First-principles data

Ru2RhNi [Pmmm] by PBEsol -> volume 13 A^3/atom
SnGe [F-43m] by PET-OMAD-S (machine-learned potential) -> volume 29 A^3/atom
TiTa [Pm-3m] by PBEsol -> volume 17 A^3/atom
zirconium germanate (ZrGeO4) [I-4m2] by PBE -> volume 13 A^3/atom; vs expt.: ZrGeO4 (I41/a): volume = 10.41 Å³/atom (diffraction)
PbSc2ZrO6 [P21/c] by MACE-MPA-0 (machine-learned potential) -> volume 15 A^3/atom
Mg2Mn3AlTe8 [R-3m] by SevenNet-0 (machine-learned potential) -> volume 29 A^3/atom
CoNi2Si6 [Immm] by PET-OMat-S (machine-learned potential) -> volume 13 A^3/atom
Au3Cu3Sn2 [P-6m2] by PBEsol -> volume 17 A^3/atom
B4N3P [Cm] by PET-OMat-S (machine-learned potential) -> volume 7 A^3/atom
Ni2SSe [P-6m2], 1.5 GPa by PBEsol -> volume 14 A^3/atom
Pb2OF5 [C2/m] by SevenNet-l3i5 (machine-learned potential) -> volume 17 A^3/atom
MgCd2S3 [Imm2] by PBEsol -> volume 24 A^3/atom
WNbTe4 [P2_1/m] by PBE+D3(BJ) -> volume 25 A^3/atom
KRbAl2Ge2O8 [P3], +3% isotropic strain within the (0001) plane by PBEsol -> volume 17 A^3/atom
copper indium sulfide (CuInS2) [P3m1] by LDA -> volume 20 A^3/atom; vs expt.: CuInS2 (I-42d): volume = 21.20 Å³/atom (diffraction)
silicon (Si) [I4/mmm], Immm starting geometry by MACE-MPA-0 (machine-learned potential) -> volume 14 A^3/atom; vs expt.: Si (Fd-3m): volume = 20.02 Å³/atom (diffraction)